Calculated properties

Q: What does r2SCAN give for NaV₄O₈ (space group Cm)?
A: The maximum atomic magnetic moment μ_max is 1.19 μ_B, the saturation magnetisation μ_0M_s is 0.41 T and the energy by which FM order is favored over the best competing order is 6 meV per magnetic atom.

Q: What does r2SCAN give for Cr3MnAl2 (space group P4mm)?
A: The maximum atomic magnetic moment μ_max is 3.33 μ_B, the saturation magnetisation μ_0M_s is 0.10 T and the magnitude of the spin polarisation P at the Fermi energy is 8 %.

Q: What does r2SCAN give for GdPdCd (space group P6̄2m) (remark: the magnetic order is undecided)?
A: The maximum atomic magnetic moment μ_max is 7.16 μ_B, the saturation magnetisation μ_0M_s is 1.33 T, the magnitude of the spin polarisation P at the Fermi energy is 19 % and the energy by which FM order is favored over the best competing order is 3 meV per magnetic atom.
Experimentally, it has a net moment of 2.43 μB/atom (give or take 0.1, in a field of 5 T, at 4.2 K, by magnetisation measurements).

Q: What does r2SCAN give for PaCo3 (space group Pm-3m)?
A: The maximum atomic magnetic moment μ_max is 0.80 μ_B, the saturation magnetisation μ_0M_s is 0.32 T and the magnitude of the spin polarisation P at the Fermi energy is 76 %.

Q: What does r2SCAN give for Li2CuCoO4 (space group Imma)?
A: The maximum atomic magnetic moment μ_max is 0.97 μ_B, the saturation magnetisation μ_0M_s is 0.00 T and the energy by which FM order is favored over the best competing order is -21 meV per magnetic atom.

Task: estimate the r2SCAN+rVV10 result for Sr₃IrO₆ (space group P2₁/c).
Answer: maximum atomic magnetic moment μ_max 1.19 μ_B, saturation magnetisation μ_0M_s 0.00 T and energy by which FM order is favored over the best competing order -29 meV per magnetic atom

Q: What does r2SCAN+U+rVV10 give for CoAs₂O₆ (space group P3̄1m)?
A: The maximum atomic magnetic moment μ_max is 2.67 μ_B, the saturation magnetisation μ_0M_s is 0.00 T and the energy by which FM order is favored over the best competing order is -7 meV per magnetic atom.
In the lab, it shows an ordered moment of 2.66 μB (for Co, low-temperature neutron powder diffraction).

Q: What does r2SCAN give for ordered CoGe₀.₀₆₂₅Si₀.₉₃₇₅ (space group Fm3̄m)?
A: The maximum atomic magnetic moment μ_max is 0.98 μ_B, the saturation magnetisation μ_0M_s is 0.51 T, the magnitude of the spin polarisation P at the Fermi energy is 9 % and the energy by which FM order is favored over the best competing order is 63 meV per magnetic atom.